First-principles data

HSE06+D3 run on Mg7Si4O16H2 (C2) (remark: in the model cell's axes, which needn't be the real crystal's) finished: single-crystal elastic constant C11 = 280 GPa, single-crystal elastic constant C12 = 72.7 GPa, single-crystal elastic constant C13 = 95.8 GPa, single-crystal elastic constant C33 = 303 GPa, single-crystal elastic constant C44 = 97.6 GPa, single-crystal elastic constant C66 = 91.6 GPa
r2SCAN run on β-GaS (P63/mmc) finished: compression modulus = 26 GPa; vs experimental value: bulk modulus 37 GPa
vdW-DF2 run on Be2C (Fm-3m) finished: compression modulus = 194 GPa
HSEsol run on KB3O5 (P21/c) finished: formation energy per atom = -2.6 eV atom⁻¹; vs experimental value: K2B6O10 (phase not stated): formation enthalpy -1107.4 kcal/mol (polycrystal, 298 K, solution calorimetry)
LAK run on CuCa2O3 (Immm) finished: lattice parameter along the a axis = 3.271 Å, b = 3.804 Å, lattice constant c = 12.281 Å; vs experimental value: a = 3.259, b = 3.779, c = 12.239 Å (diffraction, on the paper's own axes)
BLYP run on GaZrPd2 (Fm-3m) finished: formation energy per atom = -0.7 eV atom⁻¹
HSEsol run on Tb2Ba3P4S16 (Pbcn) (remark: 4f levels left out) finished: computed minimum vertical gap between the valence and conduction bands = 3.34 eV
DD-r²SCANH run on zinc-blende InSb (F-43m), on the r2SCAN+rVV10 structure finished: computed minimum vertical gap between the valence and conduction bands = 0.35 eV; vs experimental value: band gap 0.17 eV (ZnS type, 298 K)
revPBE run on NaNO2 (Imm2) finished: V/N = 15 Å³/atom; vs experimental value: volume 13.92 Å³/atom (diffraction)
PBE run on L21 SnZrPd2 finished: formation energy per atom = -0.7 eV atom⁻¹
MS2 run on TiNiSb (F-43m) finished: magnetic moment = 0.0 μ_B/atom
B3LYP run on hexagonal InSc3 finished: V/N = 24 Å³/atom; vs experimental value: volume 23.13 Å³/atom (diffraction)
PBE run on gray As (R-3m) finished: V/N = 23 Å³/atom; vs experimental value: volume 21.52 Å³/atom (299 K, diffraction)
HSE06+D3 run on cubic BaF2 (Fm-3m) finished: transverse optical phonon frequency at the Γ point = 186 cm^-1; vs experimental value: zone-centre TO phonon 184 cm⁻¹ (fluorite, F1u mode, infrared)
r²SCANh run on ICl (P21/c) finished: formation energy per atom = -0.2 eV atom⁻¹; vs experimental value: formation enthalpy -35 kJ/mol (monoclinic)
optB88-vdW run on orthorhombic Cr3C2 finished: site-resolved spin magnetic moment of Cr = 0.00 Bohr magnetons, site-resolved spin magnetic moment of C = 0.00 Bohr magnetons
PBEsol run on Bi3CsSe5 (Pnma) finished: V/N = 32 Å³/atom; vs experimental value: volume 32.86 Å³/atom (293 K, diffraction)
PBE+D3 run on CsSbSe2 (P21/c) finished: formation energy per atom = -0.7 eV atom⁻¹
optB88-vdW, Reuss's bound, as under hydrostatic pressure run on RhCeAs (Pnma) finished: compression modulus = 94 GPa; vs experimental value: bulk modulus 70 GPa (250 K, synchrotron powder XRD in a diamond anvil cell to 2.5 GPa)
QSGW with the vertex run on Zn3P2S8 (P-4n2), r2SCAN-optimized structure finished: computed minimum vertical gap between the valence and conduction bands = 4.39 eV; vs experimental value: band gap 3.12 eV (optical)
PBE0 run on L21 MnCo2Ge finished: lattice parameter along the a axis = 5.863 Å; vs experimental value: a = 5.743 Å (L2_1 Heusler, bulk)
rVV10 run on ZnGdCsTe3 (Cmcm) finished: V/N = 37 Å³/atom; vs experimental value: volume 35.98 Å³/atom (153 K, diffraction)
HSEsol run on La2S3 (Pnma) finished: computed minimum vertical gap between the valence and conduction bands = 1.57 eV; vs experimental value: La2S3 (γ, Th3P4-defect structure, I-43d): optical gap 2.9 eV
r²SCAN-L run on Ni3S2 (R32) finished: magnetic moment = 0.0 μ_B/atom